First-principles data

Crystal & Symmetry & Case & observed & Functional & Remark & Result \\
\hline
Cd7S3Te4 & R3m, #160 & - & - & MACE-MPA-0 (machine-learned potential) & - & formation energy -0.51 eV/atom \\
AuGa & Pnma, #62 & - & volume 17.14 Å³/atom (diffraction) & DFT (PBEsol) & - & cell volume per atom 17.4 A^3/atom \\
HfTiNbGe & P4mm, #99 & - & - & hybrid DFT (HSE06) & without LO-TO splitting & highest Γ-point phonon frequency 262 cm^-1 \\
ZrNiGe & Pnma, #62 & uniaxially strained by +2% along [010], zero transverse strain & - & MACE-MPA-0 (machine-learned potential) & - & strain energy per atom 4.690 meV/atom; σ (uniaxial, tension positive) 4.667 GPa \\
Cs2CuMnI5Cl & Fmm2 & spins parallel & - & PBEsol+U & - & maximum site-projected spin moment 3.938 μB \\
Fe2PtAl3 & P4/mmm, #123 & uniaxially strained by -2% along [100] & - & PET-OMat-S (machine-learned potential) & - & strain energy per atom 2.333 meV/atom; σ (uniaxial, tension positive) -3.081 GPa \\
SrCuMnGe2 & I-4m2, #119 & uniaxially strained by +2% along [001] & - & DFT-LDA & - & magnetic moment per atom 0.55 μ_B/atom \\
VFeGa & I4mm, #107 & - & - & DFT (PBEsol) & - & θ_D from elastic constants 486.3 K \\
RuO2 & Pa-3, #205 & - & RuO2 (rutile, P42/mnm): band gap 0 eV (metallic, no gap) & DFT (PBEsol) & - & calculated band gap 0.00 eV \\
AlSbSSe3 & P1, #1 & - & - & MACE-MPA-0+D3(BJ) (machine-learned potential) & doubtful: it relaxed to a cell whose proportions differ from the given one's by over 8% & formation energy -0.40 eV/atom \\
LaCoGe & I4_1md, #109 & - & - & DFT (r2SCAN) & - & bulk modulus K 97 GPa \\
MnFeZrGe2 & I-4m2 & - & - & MVS & - & magnetic moment per atom 1.09 μ_B/atom \\
BaAgPO4 & P-42_1m, #113 & - & - & HSE06+BSE & - & E_b^exc of the direct-exciton ground state 1.496 eV \\
Rb4TeSSe4 & Cm, #8 & +2.4% equibiaxial strain in (100), other strain components zero & - & SCAN+rVV10 & - & calculated band gap 1.04 eV \\
NiPd7Al8 & Cm & - & - & DFT (PBEsol) & - & cell volume per atom 14.8 A^3/atom \\
Ti5ZnGa2 & I4/mmm & - & - & hybrid DFT (HSE06) & - & calculated band gap 0.00 eV \\